crystal  space group  case  method  formation energy [eV/atom]  observed
Ti$_2$PdPb$_{27}$O$_{33}$  P1, no. 1  -  r2SCAN+rVV10  -1.40  -
Mg2HgS3  Cmc21  -  r2SCAN+rVV10  -1.16  -
NbLi$_7$O$_6$  R3, no. 146  -  HSE06  -2.22  -
scheelite-type calcium selenate  -  -  r²SCAN  -1.81  CaSeO4 (phase not stated): formation enthalpy = -1112.1 kJ/mol (powder, 298 K, solution calorimetry)
Cu2ZnSiTe4  I-4  -  r²SCAN  -0.23  -
Ti$_3$C$_2$  P$\bar{3}$m1, no. 164  NM calculation  r²SCAN  -0.85  -
FeB12S11O54  P1  -  r2SCAN+rVV10  -1.75  -
Si4TeS3  P-1  -  r2SCAN+D4  -0.02  -
MgAg$_3$La$_{12}$Ge$_4$S$_{28}$  P3, no. 143  -  r2SCANh  -1.83  -
epsilon-dititanium nitride  P4$_2$/mnm, no. 136  -  r²SCAN  -1.46  formation enthalpy = -397.4 kJ/mol (handbook value quoted as experimental)
Cd$_4$MgSc$_3$  I4/mmm, no. 139  -  r²SCAN  -0.31  -
Mg3Al4Mo(HPO4)4(PO4)4·8H2O  P1  -  PBE0  -2.00  -
HfZrO  P21/c  -  r²SCAN  -1.94  -
NbTiSbO$_6$  Pna2$_1$, no. 33  -  r²SCAN  -2.60  -
M-Ta$_3$LiO$_8$  -  -  r²SCAN  -3.04  -
arsenopyrite-type FeAsSe  -  -  r²SCAN  -0.20  -